DFT results

Calculations on a neutral carbon-on-silicon antisite defect (site 1 of 3) in TiSi5C6 (space group R3) (cell size N_atoms = 48) with DFT (PBEsol) (remark: doubtful: the cell isn't fully relaxed) yield a computed largest eigenvalue gap in the neighborhood of the Fermi level of 1.512 eV and a computed highest occupied to lowest unoccupied eigenvalue gap of 1.512 eV.
Calculations on a neutral tellurium-site vacancy (next to 1 Cd, 1 Hg and 2 Mg) in MgCd2HgTe4 (space group Pm) (cell size N_atoms = 32) with HSE06 hybrid DFT yield a computed largest eigenvalue gap in the neighborhood of the Fermi level of 1.634 eV and a computed highest occupied to lowest unoccupied eigenvalue gap of 1.634 eV.
With vdW-DF2, we obtain for an ultrathin sheet of MgMn2Cl6 (space group C2/m) (1-layer slab) (remark: not the ground state) a net magnetic moment μ of 1.11 μB per atom.
Calculations on ZnAl2Se4 (space group I4_1/amd) with v2-sregTM yield a computed largest eigenvalue gap in the neighborhood of the Fermi level of 1.909 eV and a computed highest occupied to lowest unoccupied eigenvalue gap of 1.909 eV. Experiment gives ZnAl2Se4 (I-4) a band gap of 3.52 eV (13 K, optical energy gap).
With DFT (PBEsol), we obtain for the (010) Ca3FeN3 surface (space group Cmcm) (t_film = 9.9 Å) a surface energy of 0.74 J/m².
Calculations on the (110) Zr3ZnN surface (space group Cmcm) (t_film = 12.7 Å) with r2SCAN+rVV10 yield a surface energy of 2.37 J/m².
With r2SCAN+D4, we obtain for Be6Cd2Zn4Te11Br (space group Cm) (close pair) (remark: doubtful: it includes the strain energy of another functional's geometry) a defect pairing energy (negative when pairing is favourable) of -0.809 eV.
Calculations on the (100) Ba2In surface (space group Pnma) (t_film = 11.7 Å) with r2SCAN meta-GGA yield a computed band-gap energy of 0.00 eV.
Calculations on the (10-11) Ir3Co2 surface (space group R-3m) (t_film = 4.6 Å) with DFT (PBEsol) yield a net magnetic moment μ of 0.77 μB per atom.
Calculations on the (111) surface of K2Po (space group Fm-3m) (19.1 Å film) with HSE06 hybrid DFT yield a computed band-gap energy of 2.29 eV.
Calculations on the (0001) Fe2Co3 surface (space group R-3m) (t_film = 8.1 Å) with HSE06 hybrid DFT yield a net magnetic moment μ of 2.39 μB per atom.
With vdW-DF2, we obtain for a neutral niobium-on-tellurium antisite defect (4-fold site) in NbCoTe2 (space group P3m1) (cell size N_atoms = 36) a net spin magnetization integrated over the cell of 1 Bohr magnetons and a highest spin magnetic moment among all atomic sites of 0.281 Bohr magnetons.
Calculations on a sheet of TaPtSe3Te (space group Cm) (4 layers) with DFT-LDA (remark: doubtful) yield a work function of 4.59 eV.
Calculations on sulfur incorporated on the fluorine sublattice (next to 1 V) in Cs2VF4 (space group I4/mmm) (substitution level 1/20) with r2SCAN+rVV10 (remark: not the ground state) yield a net spin magnetization integrated over the cell of 14 Bohr magnetons.
With HSE06 hybrid DFT, we obtain for the (110) Zr3TiMo2N6 surface (space group C2/m) (t_film = 8.9 Å) a work function of 2.43 eV.
With PBEsol0, we obtain for RbKTlFeO4 (space group I-4) (remark: not the ground state) a highest spin magnetic moment among all atomic sites of 4.067 Bohr magnetons.
With HISS, we obtain for Ti8Ir2Ga (space group C2/m) a density of states within about 0.4 eV of the Fermi energy of 0.486 states/eV per atom.
With r2SCAN+rVV10, we obtain for Ti2WCo (space group P4/mmm) a density of states within about 0.4 eV of the Fermi energy of 0.786 states/eV per atom, a spin polarisation near the Fermi level of 10.57 % and a highest spin magnetic moment among all atomic sites of 1.201 Bohr magnetons.
With r2SCAN meta-GGA, we obtain for palladium incorporated on the platinum sublattice in RuPt (space group C2/m) (substitution level 1/18) a density of states within about 0.4 eV of the Fermi energy of 0.970 states/eV per atom.
Calculations on Sb substituting for Te (site 1 of 5) in Cd4Zn2STe5 (space group Cm) (1 in 15) with HSE06 hybrid DFT yield a computed largest eigenvalue gap in the neighborhood of the Fermi level of 1.057 eV and a computed highest occupied to lowest unoccupied eigenvalue gap of 0.000 eV.
With HSEsol, we obtain for the (001) Ti2Rh surface (space group I4/mmm) (t_film = 9.7 Å) a work function of 4.39 eV.
With HSE06 hybrid DFT, we obtain for the (100) Fe5Co3 surface (space group I4/mmm) (t_film = 9.9 Å) (remark: doubtful) a spin polarisation near the Fermi level of -11.41 %.
Calculations on silicon incorporated on the germanium sublattice (9-fold site) in Sc3Ni4Ge4 (space group Immm) (substitution level 1/12) with HSE06 hybrid DFT yield a density of states within about 0.4 eV of the Fermi energy of 0.341 states/eV per atom.
With DFT (PBEsol), we obtain for a (100)-oriented film of MgRh2Zn2 (≈14-Å-thick layer with the outermost Zn substituted by Cd, indices in the ordered crystal's lattice basis) a density of states within about 0.2 eV of the Fermi energy of 0.479 states/eV per atom.